formula, space group, case, method, result, lab value
Al2BP3, #119, -, DFT (PBEsol), calculated VBM–CBM gap 0.72 eV, -
Rb, #229, -, PET-OMat-S (machine-learned potential), average volume per atom 90.2 A^3/atom, "volume = 88.23 Å³/atom (77 K, diffraction)"
GeSiO4, I-4, -, DFT (PBE), m_e* 0.55 m0, -
AlBAs2, P-4m2, +2% biaxial strain in the (001) plane, DFT (PBEsol), average volume per atom 18.4 A^3/atom, -